DFT results

formula	space group	system	theory	remark	formation energy [eV per atom]	experiment
B2 TiRu	-	-	MACE-MPA-0 (machine-learned potential)	-	-0.77	formation enthalpy -154 kJ/mol, or -0.7981 eV/atom (calorimetry)
cubic ZnGeFe$_4$O$_8$	F$\bar{4}$3m, No. 216	-	PW91	doubtful: it includes the strain energy of another functional's geometry	-1.44	-
rhombohedral BaPbSSe	R3m, No. 160	-	DFT-PBE	-	-1.30	-
triclinic HfSn$_2$GeO$_8$	P$\bar{1}$, No. 2	-	SevenNet-l3i5 (machine-learned potential)	-	-2.07	-
Ta3SiGe4	P-43m	-	PET-OMat-S (machine-learned potential)	-	0.86	-
rhombohedral Ga$_2$CS	R3m, No. 160	-	DFT-PBE	-	-0.04	-
Ta$_2$WS$_6$	-	sheet	DFT-r2SCAN	-	-1.10	-
Re3N	P-6m2	-	PET-OMAD-S (machine-learned potential)	-	-0.13	-
trigonal Hg$_2$ZnS$_2$Se	P3m1, No. 156	-	PBEsol+D3(BJ)	doubtful: it includes the strain energy of another functional's geometry	-0.33	-
monoclinic Ir$_2$B$_3$	C2/m, No. 12	-	optB88-vdW	doubtful: it includes the strain energy of another functional's geometry	-0.11	-
h-BN-type magnesium monoxide	-	-	DFT-r2SCAN	doubtful: it includes the strain energy of another functional's geometry	-2.97	MgO (Fm-3m): formation enthalpy -601.23 kJ/mol (298 K, combustion calorimetry)
BiNbTe4	Pmn2_1, No. 31	-	PET-OMAD-S (machine-learned potential)	-	-0.20	-